First-principles data

Formula & Space group & Case & Theory & Remark & Result & observed \\
\hline
SrPbTeO6 & P312 & - & hybrid DFT (HSE06) & - & calculated smallest direct gap 3.548 eV & - \\
orthorhombic thallium lead iodide & Cmcm & - & DFT (r2SCAN) & - & atomic volume 42 A^3/atom & volume 40.81 Å³/atom (diffraction) \\
cubic Sc$_4$SiTe$_3$ & Pm$\bar{3}$m & - & r2SCAN+SOC & - & calculated band gap 0.0 eV & - \\
RhSn4 & P3121 & +1% biaxial strain in the (11-20) plane & DFT (r2SCAN) & - & atomic volume 24 A^3/atom & - \\
hexagonal HfZrB$_4$ & P6/mmm & (10$\bar{1}$0) in-plane biaxial strain of -3%, no out-of-plane cell relaxation & hybrid DFT (HSE06) & - & electronic density of states near the Fermi level (within about 0.2 eV) 0.087 states/eV per atom; E$_{strain}$ 40.77 meV per atom; mean in-plane normal stress in the tension-positive convention -23.19 GPa & - \\
tetragonal LaMn$_2$Si$_2$C & P4/mmm & spins antiparallel between neighbouring (001) planes & TM & - & electronic density of states near the Fermi level (within about 0.4 eV) 0.610 states/eV per atom; maximum spin magnetic moment on a single atom 0.595 μB & - \\
monoclinic AuSi$_4$Sb$_2$ & C2/m & +2% biaxial strain parallel to (001) & hybrid DFT (HSE06) & - & atomic volume 22 A^3/atom & - \\
monoclinic CaLaY$_2$Te$_4$ & P2/m & uniaxially strained by -0.8% along [001] & DFT (r2SCAN) & - & a 7.744 Å; length of lattice vector b 4.437 Å; c-axis length 7.667 Å; calculated density 5.789 g/cm3; mean distance to the closest neighbouring atom 3.108 Å; shortest center-to-vertex distance in the Y coordination polyhedron 3.071 Å & - \\
monoclinic KAuCdTe$_2$ & P2/c & - & DFT (PBEsol) & - & atomic volume 33 A^3/atom & - \\
rhombohedral Nb$_2$CSe$_2$ & R$\bar{3}$m & initial symmetry R$\bar{3}$m & r2SCAN+D3(BJ) & - & atomic volume 17 A^3/atom & - \\
L12 Pt$_3$Al & - & - & DFT (PBEsol) & - & atomic volume 15 A^3/atom & - \\
scheelite-type rubidium perrhenate & - & (100) in-plane biaxial strain of +3%, no out-of-plane cell relaxation & GW (G0W0 from PBE) & - & calculated smallest direct gap 7.345 eV & - \\
tetragonal MgZnSiAl$_2$ & I4mm & - & RPA@r2SCAN & - & ΔH$_f$ 0.0 eV/atom & - \\
orthorhombic Ni$_2$MnFe & Pmm2 & - & mBEEF & doubtful: it includes the strain energy of another functional's geometry & E − E(Pmmm ordering) 32.65 meV per atom & - \\
HfSn2S4Se2 & P-3m1 & - & HSE06+D3(BJ) & - & strong-absorption onset (α = 10 μm⁻¹) 2.761 eV; reflectance at 589 nm 26.67 %; index of refraction at 589 nm 3.135; extinction coefficient k at 589 nm 0.048; index of refraction at 193 nm 2.719; extinction coefficient k at 193 nm 1.986 & - \\
tetragonal Ba$_2$Sc$_2$Sn$_2$O & I4/mmm & - & DFT (LDA) & - & B$_0$ 48 GPa & - \\